Simulation summary

crystal & space group & system & method & remark & average volume per atom [Å^3/atom] & measured \\
\hline
trigonal selenium (Se) & P3₁21, No. 152 & - & r2SCAN+D3(BJ) & doubtful: it relaxed to a cell whose proportions differ from the given one's by over 8% & 27 & volume 26.10 Å³/atom (diffraction) \\
YAlO3 & R32 & at 4 GPa & MACE-MPA-0 (machine-learned potential) & - & 11 & YAlO3 (P63/mmc) at ambient pressure: volume 12.34 Å³/atom (diffraction) \\
cubic ruthenium monosilicide (RuSi) & Fm3̄m, No. 225 & - & SCAN & - & 14 & - \\
TiTaNb2N4 & P2/m & at 2.5 GPa & DFT (PBE) & - & 10 & - \\
trigonal GaScN₂ & P3m1, No. 156 & - & SevenNet-0 (machine-learned potential) & - & 13 & - \\
monoclinic VTaO₅ & P2/m, No. 10 & under an applied pressure of 10 GPa & vdW-DF-cx & - & 11 & VTaO5 (Pnma) at ambient pressure: volume 16.19 Å³/atom (diffraction) \\
Sr2HfZrO6 & Fm-3m & - & r2SCAN meta-GGA & - & 14 & - \\
orthorhombic CaMg₄O₅ & Immm, No. 71 & - & DFT (PBE) & - & 11 & - \\
cubic cesium sodium yttrium fluoride (Cs₂NaYF₆) & Fm3̄m, No. 225 & - & DFT-LDA & - & 17 & - \\
trigonal SnCuAu₂ & P3m1, No. 156 & under an applied pressure of 8 GPa & r2SCAN meta-GGA & - & 17 & - \\
SnSi2O6 & C2 & +1.2% biaxial strain in the (100) plane & revPBE+D3(BJ) & - & 14 & - \\
monoclinic indium germanate & - & [100] axis strained uniaxially by +1.6% & DFT (PBE) & - & 13 & unstrained In2Ge2O7 (C2/m): volume 12.54 Å³/atom (diffraction) \\